Within MACE-MPA-0+D3(BJ) (machine-learned potential), CdSb (cadmium antimonide) (Pbca, #61) is found to have a mean atomic volume of 29 Å³/atom. Measurements on it find a volume of 28.46 Å³/atom (diffraction).

Within DFT-PBEsol, D019 YAl3 (P63/mmc) is found to have a mean atomic volume of 19 Å³/atom.

Li3GaAl2O6 (C2/m) was studied in DFT-PBE, where its mean atomic volume equals 9 Å³/atom.

ThFe3 (R-3m) was studied in PET-OMat-S (machine-learned potential), where its mean atomic volume equals 16 Å³/atom. In experiments on ThFe3 (R-3m), the volume is 16.27 Å³/atom (diffraction).

LaGaO3 (lanthanum gallate) (I4/mcm, #140) was studied in DFT-PBEsol, where its mean atomic volume equals 12 Å³/atom. Measurements on LaGaO3 (Pnma) find a volume of 11.78 Å³/atom (diffraction).

InTe (I4/mcm) was studied in SevenNet-l3i5 (machine-learned potential), where its mean atomic volume equals 34 Å³/atom. Measurements on InTe (Fm-3m) find a volume of 29.22 Å³/atom (diffraction).

Sn4Se3S5 (Cm, #8) was studied in PET-OMat-S+D3(BJ) (machine-learned potential), where its mean atomic volume equals 24 Å³/atom.

TaNbGa6 (Cmme, #67) was studied in MACE-MPA-0 (machine-learned potential), where its mean atomic volume equals 16 Å³/atom.

Within r2SCAN+D3(BJ), WMoS2Se2 (Pm, #6) is found to have a mean atomic volume of 19 Å³/atom.

Na3Li3Bi2 (P-6m2, #187) was studied in PET-OMAD-S+D3(BJ) (machine-learned potential), where its mean atomic volume equals 24 Å³/atom.

Within PBE+D3(BJ), BiAsN2F2 (C2/c, #15) is found to have a mean atomic volume of 16 Å³/atom.

hexagonal close-packed strontium was studied in DFT (LDA), where its mean atomic volume equals 46 Å³/atom. Experiment gives Sr (Fm-3m) a volume of 56.32 Å³/atom (diffraction).

GaAl3N3P (P3m1) was studied in PET-OMAD-S (machine-learned potential), where its mean atomic volume equals 13 Å³/atom.

Hf4SeS7 (P3m1) was studied in SevenNet-l3i5+D3(BJ) (machine-learned potential), where its mean atomic volume equals 22 Å³/atom.

Within DFT-PBE, PtNiGe2 (Pmc21) is found to have a mean atomic volume of 15 Å³/atom.

Within MACE-MPA-0 (machine-learned potential), Mg5HgSTe2Se3 (Cm, #8) is found to have a mean atomic volume of 29 Å³/atom.

TaMoAs2I2 (Cm) was studied in PBE+D3(BJ), where its mean atomic volume equals 22 Å³/atom.

cubic indium arsenide (F-43m, #216) was studied in DFT-PBE, where its mean atomic volume equals 30 Å³/atom. As measured, InAs (F-43m) has a volume of 27.79 Å³/atom (diffraction).

Within MACE-MPA-0 (machine-learned potential), MnCoB4 (Pmm2, #25) (remark: doubtful: it relaxed to a cell whose proportions differ from the given one's by over 8%) is found to have a mean atomic volume of 8 Å³/atom.

Within r2SCAN+rVV10, Cu2InAlO4 (P-3m1, #164) is found to have a mean atomic volume of 12 Å³/atom.

Within GFN1-xTB (tight binding), Ag4Br3Cl (Pm-3m, #221) is found to have a mean atomic volume of 24 Å³/atom.

Within PET-OMat-S (machine-learned potential), FeCo2O4 (Fd-3m, #227) is found to have a mean atomic volume of 10 Å³/atom.

Within MACE-MPA-0 (machine-learned potential), Mn3Ir (P6_3/mmc, #194) is found to have a mean atomic volume of 12 Å³/atom.

W2MoSi6 (C222, #21) was studied in DFT-PBEsol, where its mean atomic volume equals 13 Å³/atom.